- ordered Ga0.2Al0.8As0.6Sb0.4 (space group R3m, #160): HSE06 hybrid DFT calculated smallest direct gap 0.865 eV
- GaB2N3(100) surface (space group Imm2, #44), thickness t = 8.2 Å: rSCAN (remark: doubtful: it includes the strain energy of another functional's geometry) surface energy 1.6 J/m²
- alpha-quartz silica(0001) surface, thickness t = 9.2 Å: HSEsol calculated smallest direct gap 5.352 eV; vs lab value: bulk SiO2 (P42/mnm): optical gap 8.75 eV (single crystal, 290 K, optical absorption threshold)
- ordered AlAs0.2Sb0.5P0.3 (space group Pm, #6): DFT (PBEsol) mean distance from Sb to its 4 nearest neighbours 2.626 Å, mean distance from P to its 4 nearest neighbours 2.415 Å
- ordered PbSe0.5Te0.5(11-20) surface (space group R-3m, #166), thickness t = 6.8 Å: DFT-LDA surface energy 0.6 J/m²
- Pb2HfSnO6 (space group Amm2, #38): B3LYP calculated widest gap near the Fermi level 3.965 eV, calculated gap between filled and empty levels 3.965 eV
- Sn7ZnO8 (space group Cm, #8): HSE06@PBE calculated band gap 1.3 eV
- Ca2HfGeO6 (space group Fm-3m, #225): DFT (PBEsol) shear modulus (Hill average) 86.56 GPa, Young's modulus (Hill average) 225.2 GPa, elastic constant C11 356.0 GPa, elastic constant C12 104.9 GPa, elastic constant C44 67.24 GPa, highest zone-centre vibration of the computed cell 893.0 cm⁻¹